DFT results

In experiments on SrCr2O4 (Pmmn), the volume is 12.51 Å³/atom (diffraction). With r2SCAN+rVV10, we obtain for alpha-SrCr2O4 a volume per atom of 12 Å³/atom.

Calculations on MnNb2O7 (C2/c) with GGA-PBEsol yield a maximum local moment m_max of 2.27 μ_B, a saturation magnetisation μ_0M_s of 0.00 T and an energy of the lowest non-ferromagnetic order relative to the ferromagnetic state of -24 meV per magnetic atom.

With r2SCAN+rVV10, we obtain for Al3RhO6 (P-1) (non-spin-polarized) a calculated VBM–CBM gap of 2.4 eV.

With HSE, we obtain for delafossite copper tantalum nitride a calculated minimum direct band gap of 1.75 eV.